Calculations on Mo2 O8 Zr1 (P-3m1, no. 164) (-1% uniaxial strain along [1-100]) with rev-vdW-DF2 (remark: doubtful: it relaxed to a cell whose proportions differ from the given one's by over 8%) yield an orientationally averaged effective hole mass (harmonic average) of 2.485 m₀, an energy difference ΔE with respect to the unstrained lattice of -0.037 meV per atom and a σ (uniaxial, tension positive) of 0.527 GPa.
Calculations on V2CAs2 (R-3m) (+1.5% biaxial strain in the (0001) plane, other dimensions held) with N12 yield a calculated energy band gap of 0.00 eV.
Calculations on Fe1 Ni1 (Pmma, no. 51) (on the lattice of FePd) with PBEsol+DMFT yield a largest local d moment surviving at long times in the paramagnet of 2.652 Bohr magnetons and a largest instantaneous d-shell moment m_inst of 2.834 Bohr magnetons.
With DFT-LDA, we obtain for GePt2S4Se2 (P3m1) a calculated energy band gap of 0.00 eV.
Calculations on Mn1 Nb8 (I4/mmm, no. 139) with GFN1-xTB (tight binding) yield a V/N of 18.1 Å3/atom.
Calculations on Be1 Te2 Zn1 (Cm, no. 8) with HSE06 hybrid DFT (remark: doubtful: it includes the strain energy of another functional's geometry) yield a ΔE vs. Pna21 order of 28.02 meV per atom.
Calculations on Cs2 Te3 (Cmc21, no. 36) (+1% uniaxial strain along [100]) with SCAN yield a calculated smallest valence-to-conduction band gap at the same k-point of 0.842 eV.
Calculations on Al1 In1 Se2 (Cm, no. 8) with PET-OMAD-S (machine-learned potential) yield an enthalpy of formation of -0.62 eV atom⁻¹.
Calculations on Bi4 Hf1 Pt4 Zr2 (I-42m, no. 121) (on the lattice of HfZr2Pt4Sb4) with HSEsol yield a calculated smallest valence-to-conduction band gap at the same k-point of 1.411 eV.
Calculations on Au2 Co2 O6 Te1 (C2/m, no. 12) (+1.5% biaxial strain in the (010) plane) with r2SCAN meta-GGA yield a V/N of 14.1 Å3/atom.
With DFT (PBEsol), we obtain for Al1 K1 S1 Se1 (P-1, no. 2) (P-1 order with 43% unlike pairs) a calculated energy band gap of 2.90 eV.
Calculations on Li1 Lu2 Nb1 O6 (P21/c, no. 14) (-1.6% biaxial strain in the (010) plane) with SevenNet-l3i5 (machine-learned potential) yield a V/N of 11.8 Å3/atom.
Calculations on Fe2 V3 (P4/mmm, no. 123) with PBEsol+DMFT yield a largest local d moment surviving at long times in the paramagnet of 0.717 Bohr magnetons, a largest instantaneous d-shell moment m_inst of 1.880 Bohr magnetons and a mass enhancement factor of 1.690.
With DFT (PBEsol), we obtain for Se1 Zr3 (Cmcm, no. 63) (remark: without LO-TO splitting) a highest Γ-point phonon frequency of 234 cm^-1.
Calculations on Ta5 W3 (P4/mmm, no. 123) (-1.6% uniaxial strain along [001]) with r2SCAN meta-GGA yield a unit-cell parameter a of 3.268 angstrom, a unit-cell parameter c of 12.82 angstrom, a D_calc of 17.66 g/cm3, a nearest-neighbor distance averaged over all atoms of 2.781 angstrom, a minimum distance from Ta to its nearest neighbors of 2.769 angstrom and a first-shell Ta bond distance (max.) of 3.279 angstrom.
With RPA@r²SCAN, we obtain for B2 Ba1 Ge1 O6 (R-3, no. 148) an enthalpy of formation of -2.61 eV atom⁻¹.
Calculations on NiCo2Ge2 (P4/mbm) (at 20 GPa) with DFT (PBEsol) yield a V/N of 10.9 Å3/atom.
With DFT (PBEsol), we obtain for Bi1 La1 Rb2 S4 (P2/m, no. 10) (at 2 GPa) a V/N of 27.6 Å3/atom.
With r²SCAN+rVV10, we obtain for Pt3 S8 Sn1 (C2/m, no. 12) (remark: doubtful: it includes the strain energy of another functional's geometry) an enthalpy of formation of -0.55 eV atom⁻¹.
With r2SCAN meta-GGA, we obtain for As2 Cs1 Na5 (Immm, no. 71) a calculated smallest valence-to-conduction band gap at the same k-point of 0.306 eV.
With N12, we obtain for Co1 Ge1 W1 (Pnma, no. 62) a calculated energy band gap of 0.00 eV.
When Pt3Ag (Pm-3m) is measured, the volume is 14.83 Å³/atom (diffraction). With DFT (PBEsol), we obtain for L12 Pt3Ag (Pm-3m) a V/N of 15.3 Å3/atom.
With SevenNet-0 (machine-learned potential), we obtain for Co3 Ni1 Si4 Zr4 (I-42m, no. 121) (+1% biaxial strain in the (001) plane) a V/N of 16.7 Å3/atom.
With DFT (PBEsol), we obtain for Al2 Ga1 P3 (P3m1, no. 156) a conduction-band effective mass of 0.33 m₀.
With PET-OMat-S (machine-learned potential), we obtain for Cd3 Mg1 S2 Se1 Te1 (Pm, no. 6) a frequency of the lowest Γ-point optical mode (negative values denote imaginary frequencies) of 30.60 cm^-1.
Calculations on hexagonal La2O3 (P-3m1) (+4.5% shear strain between [1-100] and [0001]) with r²SCAN+SOC (remark: doubtful) yield an orientationally averaged effective hole mass (harmonic average) of 1.619 m₀.
Calculations on Al3 As1 Sb2 (Cmcm, no. 63) (+1.2% uniaxial strain along [001]) with r2SCAN meta-GGA yield a calculated energy band gap of 0.00 eV.
With rev-vdW-DF2, we obtain for Cl5 Sb1 (P63/mmc, no. 194) (at 0.5 GPa) a conduction-band effective mass of 0.36 m₀.
With evGW@r²SCAN, we obtain for C6H4F8N2O6 (P-1, no. 2) a calculated smallest valence-to-conduction band gap at the same k-point of 10.47 eV.
With HSE06 hybrid DFT, we obtain for Al1 Ca1 La1 Sn1 (Amm2, no. 38) (on the lattice of CaLaGaSn) a calculated energy band gap of 0.00 eV.
With DFT (PBEsol), we obtain for In2 S8 Zn5 (I-4m2, no. 119) (+0.8% uniaxial strain along [110]) a V/N of 21.1 Å3/atom.
Calculations on CuPbSeF (P4/nmm) with HSE06 hybrid DFT yield a calculated smallest valence-to-conduction band gap at the same k-point of 2.152 eV and an orientationally averaged effective hole mass (harmonic average) of 0.769 m₀.